Computed values

w-BN was studied in PW91, where its V/N equals 6.0 Å³/atom. In experiments on BN (F-43m), the volume is 5.91 Å³/atom (diffraction).
Within DFT-PBE, a 2D sheet of HfS<sub>3</sub>SeSn (-0.8% in-plane uniaxial strain perpendicular to the shortest lattice vector) (remark: doubtful: the gap is so narrow that the bands may be inverted) is found to have an electron band mass of 0.33 m_0.
2H-GeSi was studied in DFT (r2SCAN), where its V/N equals 21.3 Å³/atom.
Within GLLB-SC, trigonal HfS<sub>2</sub>Se<sub>2</sub>Zr (P3m1) (under biaxial strain of -1.2% in the (0001) plane) is found to have a theoretical bandgap of 0.91 eV.